Simulation summary

With PBEsol, we obtain for a neutral Mn vacancy in Li2MnF4 in Cmmm (28-atom cell) a computed largest Eg near the Fermi energy of 1.009 eV and a computed HOMO-LUMO energy gap ΔEHL of 0.000 eV.

Calculations on monoclinic Pb6S3SeTe2 in P2/m with HSE06 yield a computed largest Eg near the Fermi energy of 0.641 eV and a computed HOMO-LUMO energy gap ΔEHL of 0.641 eV.

With HSE06, we obtain for As_S (site 1 of 6) in trigonal CdZnS2 in P3m1 (5.56% As) a computed largest Eg near the Fermi energy of 2.099 eV and a computed HOMO-LUMO energy gap ΔEHL of 0.000 eV.

Calculations on a neutral Cs vacancy (site 3 of 3) in CsMnCl3 in R3m (30-atom cell) with PBE yield a computed largest Eg near the Fermi energy of 1.673 eV and a computed HOMO-LUMO energy gap ΔEHL of 0.000 eV.

With LDA, we obtain for neutral V_Cr in O3-NaCrO2 (28-atom cell) (remark: not the ground state) a computed largest Eg near the Fermi energy of 0.901 eV and a computed HOMO-LUMO energy gap ΔEHL of 0.322 eV.

Calculations on neutral O_i in triclinic Bi3SbSTe5 in P1 (30-atom cell) with HSE06@PBE yield a computed largest Eg near the Fermi energy of 0.599 eV and a computed HOMO-LUMO energy gap ΔEHL of 0.599 eV.

Calculations on Ta_Zr in reidite (ZrSiO4) in I4_1/a (1 in 4) with HSE06@PBE yield a computed largest Eg near the Fermi energy of 3.883 eV, a computed HOMO-LUMO energy gap ΔEHL of 2.276 eV, a net spin magnetization integrated over the cell of 1 μB and a maximum site-projected spin moment of 0.732 μB. When undoped ZrSiO4 (phase not stated) is measured, the band gap is 6.5 eV.

With HSE06@PBE, we obtain for In3Al2GaN6 in P31m a computed largest Eg near the Fermi energy of 1.864 eV and a computed HOMO-LUMO energy gap ΔEHL of 1.864 eV.

Calculations on N_O (2-fold site) in orthorhombic Au2O3 in Fdd2 (16.7% N) with r2SCAN yield a computed largest Eg near the Fermi energy of 1.314 eV and a computed HOMO-LUMO energy gap ΔEHL of 1.314 eV.

Calculations on neutral F_i in cubic Cu2O in Pn-3m (24-atom cell) with HSE06 (remark: doubtful) yield a computed largest Eg near the Fermi energy of 1.034 eV and a net spin magnetization integrated over the cell of 0.999 μB. As measured, undoped Cu2O (Pn-3m) has a band gap of 2.1 eV (direct).

With HSE06@PBE, we obtain for neutral V_Se (site 2 of 4) in a sheet of BiSb3Se4Te2 (20-atom cell) a computed largest Eg near the Fermi energy of 0.690 eV and a computed HOMO-LUMO energy gap ΔEHL of 0.529 eV.

With LDA, we obtain for Pb_Al in orthorhombic InGa3Al2P6 in Pmm2 (1 in 4) a computed largest Eg near the Fermi energy of 0.537 eV and a computed HOMO-LUMO energy gap ΔEHL of 0.000 eV.

Calculations on AgGaTe2 in I-42d with PBEsol yield a computed largest Eg near the Fermi energy of 0.280 eV and a computed HOMO-LUMO energy gap ΔEHL of 0.280 eV. Experimentally, it has a band gap of 1.36 eV.

With r2SCAN+D3(BJ), we obtain for neutral Se_Te (site 1 of 2) in orthorhombic In2TeSe in Pmn2_1 (32-atom cell) a computed largest Eg near the Fermi energy of 0.681 eV and a computed HOMO-LUMO energy gap ΔEHL of 0.681 eV.

Calculations on Zn_Mg (site 1 of 2) in tetragonal Mg2SnSiN4 in I-4 (1 in 8) with HSE06@PBE yield a computed largest Eg near the Fermi energy of 3.268 eV and a computed HOMO-LUMO energy gap ΔEHL of 3.268 eV.

Calculations on orthorhombic Li2CrO4 in Cmcm with PBE0 yield a computed largest Eg near the Fermi energy of 4.618 eV and a computed HOMO-LUMO energy gap ΔEHL of 4.618 eV.

With PBE0, we obtain for neutral Sb_P (site 3 of 3) in monoclinic Ga6P3AsSb2 in Pm (24-atom cell) a computed largest Eg near the Fermi energy of 1.275 eV and a computed HOMO-LUMO energy gap ΔEHL of 1.275 eV.

Calculations on Ti substituting for Nb in InNbO4 in P2/c (1 in 4) with r2SCAN yield a computed largest Eg near the Fermi energy of 3.570 eV and a computed HOMO-LUMO energy gap ΔEHL of 0.000 eV.

With HSE06, we obtain for a neutral Cl-on-Sn antisite in a sheet of CdSnCl6 (32-atom cell) a computed largest Eg near the Fermi energy of 1.293 eV, a computed HOMO-LUMO energy gap ΔEHL of 0.843 eV, a net spin magnetization integrated over the cell of 1 μB and a maximum site-projected spin moment of 0.361 μB.

With vdW-DF-cx, we obtain for P_S in rhombohedral CsCrS2 in R-3m (1 in 14) a computed largest Eg near the Fermi energy of 0.421 eV and a computed HOMO-LUMO energy gap ΔEHL of 0.297 eV.

With HSE06@PBE, we obtain for Ge3Br2I4 in P-3m1 a computed largest Eg near the Fermi energy of 1.822 eV and a computed HOMO-LUMO energy gap ΔEHL of 1.822 eV.

With HSE06@PBE, we obtain for Ga2Al2SiO8 in Cm a computed largest Eg near the Fermi energy of 5.332 eV and a computed HOMO-LUMO energy gap ΔEHL of 5.332 eV.

With PBEsol, we obtain for Al_Sn (site 2 of 2) in monoclinic Sn2GeSiO8 in Pm (12.5% Al) a computed largest Eg near the Fermi energy of 1.460 eV and a computed HOMO-LUMO energy gap ΔEHL of 0.000 eV.

With LAK, we obtain for 2H-MoTe2 in P63/mmc a computed largest Eg near the Fermi energy of 0.885 eV and a computed HOMO-LUMO energy gap ΔEHL of 0.885 eV. As measured, it has a band gap of 0.94 eV (room-temperature photoluminescence).